How well do first-principles methods describe C3H4KN3OS3 (P-1)?

Volume. Calculations give 13.55 Å³/atom with r2SCAN+rVV10. In the lab it is 14.16 Å³/atom (299 K, diffraction).